Compound	Symmetry	Case	Functional	Volume [Å³/atom]	observed
Cs2Se	P63/mmc	-	PBE	43.6	-
tetragonal lead ruthenium tantalum oxide Pb2RuTaO6	P4/mmm, no. 123	+2% [001] uniaxial strain	MACE-MPA-0 (machine-learned potential)	13.5	-
half-Heusler LaPtBi	F-43m	-	LDA	26.3	-
tetragonal ruthenium oxide RuO2	P42/mnm, no. 136	at 3 gigapascals	PBE	10.5	RuO2 (P42/mnm) at ambient pressure: volume = 10.46 Å³/atom (diffraction)
orthorhombic barium zirconium titanium oxide Ba2ZrTiO6	Pmm2, no. 25	at 2 gigapascals	PET-OMat-S+D3(BJ) (machine-learned potential)	13.9	-
NaCuSe	P4/nmm	+2.4% uniaxial strain along [110]	RPBE	20.8	unstrained NaCuSe (P4/nmm): volume = 19.11 Å³/atom (diffraction)
monoclinic strontium calcium chromium oxide SrCa3CrO6	C2/c, no. 15	-	PBE+U	13.5	-
monoclinic ordered In0.25Al0.75N	Pm, no. 6	+3% biaxial strain parallel to (001)	PBE	12.4	-
orthorhombic Ti2W3 intermetallic	Fmmm, no. 69	-2.25% biaxial strain parallel to (010)	PBE	15.8	-
orthorhombic In2GaNAs2	Imm2, no. 44	-	PET-MAD-S 1.6 (machine-learned potential)	21.7	-
rhombohedral titanium gallium oxide Ti3GaO6	R3, no. 146	-	PBEsol	10.2	-
rhombohedral strontium titanium hafnium oxide SrTi2HfO6	R32, no. 155	-	PBE	11.9	-
Ta3VSe10	Cm	-1% biaxial strain in the (001) plane	PBEsol	27.9	-
rhombohedral ordered Sn0.2Si0.8C	R3m, no. 160	-1.5% biaxial strain parallel to (0001)	PET-OMAD-S+D3(BJ) (machine-learned potential)	10.9	-
monoclinic TaAsO	P21/c, no. 14	-	MACE-MPA-0 (machine-learned potential)	15.8	-
marcasite FeS2	Pnnm, no. 58	-	LDA	12.9	volume = 13.61 Å³/atom (diffraction)
cubic Ge	Ia-3, no. 206	-	Tersoff (force field)	21.0	Ge (Fd-3m): volume = 22.63 Å³/atom (298 K, diffraction)
titanium nitride TiN	-	-	PBE	9.6	volume = 9.49 Å³/atom (diffraction)
monoclinic CuGaSSe	Cc, no. 9	at 2 gigapascals	PBEsol	19.4	-
trigonal MnCoNi intermetallic	P3m1, no. 156	-	MACE-MPA-0 (machine-learned potential)	10.9	-
cubic rubidium sodium selenide RbNaSe	F-43m, no. 216	-	PBE+D3(BJ)+SOC	34.4	-
rhombohedral Pr2Co15Al2 intermetallic	R-3m, no. 166	-	PBE	13.3	-
rhombohedral ZrTaSiN	R3m, no. 160	-	LDA	14.1	-
AgAuBr2	P3m1	at 0.5 GPa	PET-MAD-S 1.6+D3(BJ) (machine-learned potential)	26.2	-